orthorhombic tungsten dichloride dioxide (WO2Cl2) (Pmc21)
functional: rev-vdW-DF2
average volume per atom: 24 Å³/atom

tetragonal CuPt (P4/mmm), at 3 GPa
functional: MEAM (force field)
average volume per atom: 13 Å³/atom

rhombohedral sodium tantalate (NaTaO3) (R-3)
functional: MACE-MPA-0 (machine-learned potential)
average volume per atom: 13 Å³/atom
experimental value: NaTaO3 (Pnma): volume 11.74 Å³/atom (diffraction)

MgZn3O4 (P3m1), -1% biaxial strain in the (11-20) plane
functional: MACE-MPA-0 (machine-learned potential)
average volume per atom: 12 Å³/atom